DFT results

ordered Cs₀.₅K₂.₅P (P3m1, #156) by HSEsol (remark: doubtful) => reciprocal of the direction-averaged inverse hole effective mass 1.855 m0
α-Li₃N, biaxial ε_∥ = +1.2%, (0001) plane by TASK => reciprocal of the direction-averaged inverse hole effective mass 1.497 m0
ordered In₁.₅Al₀.₅O₃ (R3, #146), at 9 GPa by r²SCAN (remark: doubtful) => reciprocal of the direction-averaged inverse hole effective mass 2.475 m0
Yb₂CN₂Cl₂ (C2/m, #12) by GGA-PBEsol (remark: 4f levels left out) => reciprocal of the direction-averaged inverse hole effective mass 1.342 m0, modulus of rigidity (Hill average) 28.27 GPa, VRH-averaged elastic modulus E 73.97 GPa, ν (Hill average) 0.308, longitudinal acoustic velocity (polycrystalline average) 3.975 km/s
C₁₀H₁₀O₄Te₂ (P1̄, #2) by r²SCAN+D3(BJ) => reciprocal of the direction-averaged inverse hole effective mass 1.190 m0
C₂H₆Zn (P2₁/c, #14), at 6 GPa by rVV10 => reciprocal of the direction-averaged inverse hole effective mass 1.488 m0
Zn₃SSe₂ (P3m1, #156) by TPSS => reciprocal of the direction-averaged inverse hole effective mass 0.360 m0
SrTa4O11 (P6322) by GGA-PBEsol => reciprocal of the direction-averaged inverse hole effective mass 1.248 m0
BaBiAlS4 (C2/m) by r²SCAN (remark: doubtful) => reciprocal of the direction-averaged inverse hole effective mass 1.435 m0
HfSSe (C2/m), at 3 GPa by mBEEF => reciprocal of the direction-averaged inverse hole effective mass 0.480 m0
Ge₂N₂O (Imm2, #44), biaxial ε_∥ = +1%, (100) plane by LDA => reciprocal of the direction-averaged inverse hole effective mass 1.394 m0, strain energy E_s 1.588 meV/atom, mean in-plane stress σ_∥ (positive = tensile) 1.897 GPa
2H-WS₂, [112̄0]–[11̄00] shear strain: +3.6% by MVS => reciprocal of the direction-averaged inverse hole effective mass 0.675 m0; vs lab value: WS2 (single layer, P63/mmc): hole mass 0.4 m_e (monolayer, film, 110 K, ARPES)
B₇NAs₆ (I4̄m2, #119) by r²SCAN+D3(BJ) => reciprocal of the direction-averaged inverse hole effective mass 0.253 m0
RbHg₂AlTe₄ (I222, #23) by GGA-PBEsol => reciprocal of the direction-averaged inverse hole effective mass 0.748 m0, modulus of rigidity (Hill average) 8.37 GPa, VRH-averaged elastic modulus E 21.42 GPa, ν (Hill average) 0.279, longitudinal acoustic velocity (polycrystalline average) 2.140 km/s
In2GaSe2S (P3m1), at 1.5 GPa by GLLB-SC => reciprocal of the direction-averaged inverse hole effective mass 0.280 m0
Na3NbSe2Te2 (Fmm2) by PBEsol+D3(BJ) => reciprocal of the direction-averaged inverse hole effective mass 0.377 m0
Ag₂AsOF₅ (Imm2, #44) by GGA-PBEsol (remark: doubtful) => reciprocal of the direction-averaged inverse hole effective mass 9.138 m0
half-Heusler TiPtGe, biaxial ε_∥ = -1.2%, (110) plane by r²SCAN => reciprocal of the direction-averaged inverse hole effective mass 0.640 m0, strain energy E_s 4.692 meV/atom, mean in-plane stress σ_∥ (positive = tensile) -3.651 GPa
GaAl₄P₂As₃ (R3m, #160), [112̄0]–[0001] shear strain: +5.4% by GGA-PBEsol => reciprocal of the direction-averaged inverse hole effective mass 0.237 m0, strain energy E_s 7.453 meV/atom, shearing stress 2.022 GPa
TiSi3O8 (P2/m), +1% biaxial strain in the (001) plane by revTPSS => reciprocal of the direction-averaged inverse hole effective mass 1.493 m0, strain energy E_s 2.254 meV/atom, mean in-plane stress σ_∥ (positive = tensile) 4.717 GPa
CaPb2Zr3O9 (Cmmm), at 4.5 GPa by GGA-PBEsol => reciprocal of the direction-averaged inverse hole effective mass 1.643 m0
delafossite CuGaO₂, [11̄00]–[0001] shear strain: +1.12% by SOGGA11 (remark: doubtful) => reciprocal of the direction-averaged inverse hole effective mass 0.990 m0
Sb₂O₃ (P2₁/m, #11) by rev-vdW-DF2 (remark: doubtful) => reciprocal of the direction-averaged inverse hole effective mass 1.333 m0
ZrO2 (Pnma) by revTPSS (remark: doubtful) => reciprocal of the direction-averaged inverse hole effective mass 3.526 m0